DFT results

rhombohedral Na₃Tl₃MnBr₈ in R3̄m by r2SCAN+U+rVV10 → volume per atom 31.5 Å³/atom
monoclinic Tl₂Ni(SeO₃)₂ in C2/m by r2SCAN+U+rVV10 → volume per atom 17.2 Å³/atom
LiCu2Ge in Fm-3m by r²SCAN → volume per atom 12.4 Å³/atom; vs observed: volume = 12.78 Å³/atom (diffraction)
YCo4Sn12 in Im-3 by r²SCAN → volume per atom 22.6 Å³/atom